Cu5O2(SeO3)2Cl2 (P21/c): theory against experiment

Volume
- calculated, r2SCAN: 13.65 Å³/atom
- calculated, r²SCAN+U: 13.68 Å³/atom
- measured: 13.49 Å³/atom (diffraction)